monoclinic Hf$_{8}$C$_{2}$O in C2/m, #12 by DFT (r2SCAN) -> single-crystal elastic constant C11 287 GPa, single-crystal elastic constant C12 91.7 GPa, single-crystal elastic constant C13 85.9 GPa, single-crystal elastic constant C22 305 GPa, single-crystal elastic constant C23 87.8 GPa, single-crystal elastic constant C33 268 GPa
tetragonal YPtAl$_{6}$ in P4/mmm, #123 by DFT (r2SCAN) -> mean imaginary part of the interband dielectric function from 800 to 2500 nm 38
tetragonal PrCdSbO in P4/nmm, #129 by hybrid DFT (HSE06) (remark: 4f levels left out) -> computed E$_{g}$ 1.22 eV
hexagonal V$_{4}$AlC$_{2}$S in P$\bar{6}$m2, #187 by DFT (r2SCAN) -> 3p-projected electron count per S site in the occupied bands 4.5, sulfur 3p band centre (filled states only, Fermi level at zero) -6.04 eV
Cs2RbCrCl6 in Fm-3m by r2SCAN+U+rVV10 -> CBM effective mass 15.00 mₑ
monoclinic NiPt$_{6}$Ga$_{2}$ in C2/m, #12 by DFT (r2SCAN) -> mean Bader atomic volume of nickel 10.2 Å3, mean Bader atomic volume of platinum 16.8 Å3, mean Bader atomic volume of gallium 10.3 Å3
monoclinic PtAg$_{6}$Au$_{5}$ in C2/m, #12 by DFT (r2SCAN) -> unscreened plasma energy of the conduction electrons 7.22 eV, smallest eigenvalue of the unscreened plasma frequency tensor 6.82 eV, negative of the ratio of the real to the imaginary part of the permittivity at 633 nm 1.3, total solar absorptance of an opaque surface 23 %, daylight transmittance of a 10 nm film 44 %, width of the energy range where the principal components of Re ε differ in sign 0.00 eV
Sr5Ga4 in C2/m by DFT (r2SCAN) -> plasma energy ħω_p 2.02 eV, Fermi-surface rms average of v$_{F}$ 2.99 ×10⁵ m/s, ρ$_{0λ}$ product 38.9 ×10⁻¹⁶ Ω m², lowest plasma frequency ω$_{p}$ 1.56 eV, largest principal value of ω$_{p}$ 2.63 eV, ρλ along the most favorable axis 23.0 ×10⁻¹⁶ Ω m²
Ti2V2Mo3 in C2/m by DFT (r2SCAN) -> ΔE$_{f}$ -0.07 eV atom⁻¹
Hg3SiTe2F6 in C2/m by r2SCAN+rVV10 -> atomic volume 19.0 Å³ per atom
ThRu2P2 in Pnma, 99Ru Mössbauer spectrum by DFT (r2SCAN) -> mean IS (vs. metallic Ru) -0.42 mm/s
tetragonal SrAu$_{2}$Al$_{2}$ in P4/nmm, #129 by DFT (r2SCAN) -> spectral reflectance R(λ) at 450 nm 67 %, spectral reflectance R(λ) at 550 nm 68 %, spectral reflectance R(λ) at 633 nm 67 %, spectral reflectance R(λ) at 650 nm 68 %
RbAl(SeO4)2 in P-3m1 by hybrid DFT (HSE06) -> computed E$_{g}$ 5.23 eV
pyrochlore bismuth tin oxide by DFT (r2SCAN) -> mean Bader atomic volume of bismuth 17.4 Å3, mean Bader atomic volume of tin 10.1 Å3, mean Bader atomic volume of oxygen 13.6 Å3
CoTcCl6 in C2/m by r2SCAN+U+rVV10 -> electron density-of-states effective mass 12 mₑ, conduction band effective density of states N$_{c}$ at 300 K 1.1e+21 cm⁻³, CB1–CB2 separation within the CBM spin channel 0.02 eV, hole effective mass m$_{h}$* 4.9 mₑ, hole DOS effective mass 4.2 mₑ, valence-band effective DOS at 300 K 2.1e+20 cm⁻³
tetragonal BaCu$_{2}$GaGe in P4/nmm, #129 by DFT (r2SCAN) -> plasma energy ħω_p 4.46 eV, Fermi-surface rms average of v$_{F}$ 5.30 ×10⁵ m/s, ρ$_{0λ}$ product 14.1 ×10⁻¹⁶ Ω m², lowest plasma frequency ω$_{p}$ 3.22 eV, largest principal value of ω$_{p}$ 4.96 eV, ρλ along the most favorable axis 11.4 ×10⁻¹⁶ Ω m²
orthorhombic Y$_{14}$ScMg in Amm2, #38 by DFT (r2SCAN) -> mean Bader charge on yttrium atoms 0.11 e, mean Bader charge on scandium atoms -0.27 e, mean Bader charge on magnesium atoms -1.10 e
monoclinic diarsenic trioxide in P2$_{1}$, #4 by r2SCAN+rVV10 -> hole DOS effective mass 1.6 mₑ, valence-band effective DOS at 300 K 5.3e+19 cm⁻³, ΔE(VB1–VB2) 0.22 eV
orthorhombic La$_{3}$SbN$_{2}$ in Pmmn, #59 by r2SCAN + spin-orbit coupling -> VB spin splitting 0.00 meV, α (VB spin splitting) 0.00 eV Å, spin-splitting energy ΔE (CB) 0.00 meV, conduction-band spin-splitting coefficient α 0.00 eV Å
monoclinic mercury(II) orthoarsenate in P2$_{1}$/c, #14 by r2SCAN shifted to the HSE06 gap -> direct absorption edge (α = 1 μm⁻¹) 3.21 eV, computed absorption onset relative to the band gap 0.58 eV, direct absorption edge (α = 10 μm⁻¹) 4.37 eV, coefficient of direct absorption for 589 nm light 0.00 per μm, photovoltaic efficiency limit of a 0.5 μm film from direct optical transitions 2.9 %
orthorhombic Y$_{3}$Pt$_{2}$Al$_{9}$ in Immm, #71 by DFT (r2SCAN) -> Fermi-level DOS including spin-orbit effects 0.34 per eV per atom, SOC-corrected cohesive energy 4.68 eV atom⁻¹
trigonal Sr$_{2}$ZnCoO$_{2}$Se$_{2}$ in P3m1, #156 by DFT (r2SCAN) -> G-modulus 31.1 GPa, Young modulus 80.2 GPa, Poisson's ratio 0.29, calculated density 4.99 g cm⁻³, B 62.3 GPa, universal elastic anisotropy (A$_{U}$) 0.06
hexagonal MgAu$_{4}$Al$_{2}$ in P6$_{3}$/mmc, #194 by DFT (r2SCAN) -> ρ × λ (worst axis) 17.9 ×10⁻¹⁶ Ω m²
tetragonal Cr$_{3}$GeN in P$\bar{4}$2$_{1}$m, #113 by DFT (r2SCAN) -> λ$_{dip}$ (reflectance) 420 nm, reflectivity at the dip 41 %
orthorhombic NbFeP in Pnma, #62 by DFT (r2SCAN) -> unscreened plasma energy of the conduction electrons 1.82 eV, smallest eigenvalue of the unscreened plasma frequency tensor 1.56 eV, lowest plasmon frequency 23.16 eV, total solar absorptance of an opaque surface 42 %, daylight transmittance of a 10 nm film 16 %, width of the energy range where the principal components of Re ε differ in sign 0.00 eV
SmZrF7 in P21 by GW (G₀W₀@r2SCAN) (remark: 4f levels left out) -> computed E$_{g}$ 10.99 eV
trigonal CaLaAl$_{2}$Si$_{2}$ in P$\bar{3}$m1, #164 by DFT (r2SCAN) -> 3p-projected electron count per Si site in the occupied bands 3.3, silicon 3p band centre (filled states only, Fermi level at zero) -3.14 eV
rhombohedral Mg$_{4}$Ni$_{5}$Sn$_{6}$ in R3m, #160 by DFT (r2SCAN) -> λ$_{dip}$ (reflectance) 420 nm, reflectivity at the dip 45 %
tetragonal Y$_{2}$RhAu$_{3}$Al$_{4}$ in P$\bar{4}$m2, #115 by DFT (r2SCAN) -> width of the energy range where the principal components of Re ε differ in sign 0.00 eV, mean imaginary part of the interband dielectric function from 800 to 2500 nm 34
AgIn5S8 in P-42m by r2SCAN+rVV10 -> computed E$_{g}$ 1.02 eV [experiment: AgIn5S8 (alloy, Fd-3m): band gap 1.79 eV (300 K, optical absorption edge)]
Ni10ZnP3 in P-3m1 by DFT (r2SCAN) -> plasma energy ħω_p 1.51 eV, Fermi-surface rms average of v$_{F}$ 1.41 ×10⁵ m/s, ρ$_{0λ}$ product 33.3 ×10⁻¹⁶ Ω m², lowest plasma frequency ω$_{p}$ 1.47 eV, largest principal value of ω$_{p}$ 1.53 eV, ρλ along the most favorable axis 32.2 ×10⁻¹⁶ Ω m²
Li2La2Sb2S in I4/mmm by r2SCAN+rVV10 -> atomic volume 27.0 Å³ per atom